When Al substituting for Si (site 1 of 2) in HfSnSi2O8 (I-4m2) (1 in 6) is calculated with PET-OMat-S (machine-learned potential), the substitution energy is 1.80 eV.
When corundum-type diindium trioxide is calculated with PBEsol, the lattice parameter a is 5.518 angstrom and the c-axis length is 14.55 angstrom. In experiments on it, a = 5.478, c = 14.51 Å (rhombohedral).
We ran vdW-DF on a neutral tellurium-on-selenium antisite defect (Te_Se) in ordered CdSe₀.₅Te₀.₅ (R3m) (28-atom cell, from the pure elements) (remark: doubtful: it includes the strain energy of another functional's geometry) and found that its ΔEf is 0.66 eV.
We ran r2SCAN on the (010) face of aluminum orthoniobate (Pbcn) (5.6 Å film) and found that its ionization energy is 7.76 eV.
When the (001) face of vanadium(IV) oxide(R) (5.6 Å film) is calculated with SevenNet-l3i5 (machine-learned potential), the E_surf is 1.07 J/m2.
When the (101̄0) face of indium monophosphide (P6₃/mmc) (13.4 Å film) is calculated with PBE, the E_surf is 0.57 J/m2. Experiment gives InP (F-43m) a surface energy of 0.86 J/m² (single crystal, (110) face, indentation bend fracture).
We ran SevenNet-0+D3(BJ) (machine-learned potential) on orthorhombic caesium lead bromide and found that its E_form is -1.56 eV per atom.
We ran revPBE on AlNi (P4/mmm) and found that its volume per atom is 12.3 Å^3/atom. Measurements on AlNi (Pm-3m) find a volume of 11.96 Å³/atom (diffraction).
When the (11-20) surface of CuFeOSe (P3m1) (7.0 Å film) is calculated with PBE (remark: not the ground state; doubtful), the near-Fermi-level density of states (DOS, window half-width ≈ 0.2 eV) is 0.482 states/eV per atom and the spin polarization P close to the Fermi level is 2.31 %.
We ran PBEsol on the (010) face of PtCu₂ (P2₁/m) (6.8 Å film) and found that its E_surf is 2.05 J/m2.
When a two-dimensional crystal of platinum disulphide (P3̄m1) (1 layer) is calculated with PBEsol (remark: doubtful: it includes the strain energy of another functional's geometry), the cleaving energy is 0.11 J/m2.
When Zn₅S₃SeTe (Imm2) is calculated with PBEsol, the E_form is -0.67 eV per atom.
When WO2 (P21/c) is calculated with PBE, the volume per atom is 10.2 Å^3/atom. Experimentally, it has a volume of 11.09 Å³/atom (diffraction).
When ordered NiGe₀.₅Si₀.₅ (P2₁) is calculated with PET-OMat-S (machine-learned potential), the G_VRH is 32.59 GPa and the Young's modulus E in the Hill approximation is 90.93 GPa.
When a (010)-oriented film of WGeSi (about 8 Å thick ({001} on the underlying tetragonal axes), with C for the outermost Ge) is calculated with PBE, the ⟨dNN⟩ is 2.305 angstrom, the vertical distance between the top and bottom atoms is 6.674 angstrom and the nearest-neighbor distance between a substituted site and the rest of the film is 1.913 angstrom.
When InMo (Pm3̄m) is calculated with PBEsol, the near-Fermi-level density of states (DOS, window half-width ≈ 0.4 eV) is 1.068 states/eV per atom and the ΔH_mix from the Im3̄m end members Mo and In is 535.8 meV atom⁻¹.
When a two-dimensional crystal of SnBiSbTe₄ (R3m) (1 layer) is calculated with LDA, the conduction band minimum below the vacuum level is 4.54 eV.
When zinc-blende mercury(II) selenide (F4̄3m) is calculated with SevenNet-0 (machine-learned potential), the highest Γ-point phonon frequency of the simulation cell is 149.6 cm^-1.
When P substituting for S in Pt2STe2Se (P3m1) (1 in 4) is calculated with LDA (remark: doubtful: it includes the strain energy of another functional's geometry), the substitution energy is 0.29 eV.
When W₂MoSi₆ (C222) is calculated with PBE, the K0 is 216 GPa.
When Ga5As4Sb (Cm) is calculated with PET-MAD-S 1.6 (machine-learned potential) (remark: without LO-TO splitting), the ω_max(Γ) is 258 cm^-1.
When tin on the cadmium site (Sn_Cd) in MgCdZn₂O₄ (Amm2) (1 in 4) is calculated with r2SCAN, the lattice parameter a is 3.299 angstrom, the unit-cell edge length b is 7.798 angstrom, the c-axis length is 8.264 angstrom, the avg. dopant–NN distance (4 neighbors) is 2.277 angstrom and the lattice volume change on a per-atom basis is -1.511 %.
When carbon on the boron site (C_B) in GdCo₃B₂ (P6/mmm) (16.7% C) is calculated with LDA, the lattice parameter a is 4.913 angstrom, the c-axis length is 2.929 angstrom, the avg. dopant–NN distance (6 neighbors) is 1.968 angstrom and the lattice volume change on a per-atom basis is -0.903 %.
We ran SevenNet-l3i5 (machine-learned potential) on ordered BaSi₁.₅Ge₀.₅ (Imm2) and found that its volume per atom is 26.6 Å^3/atom.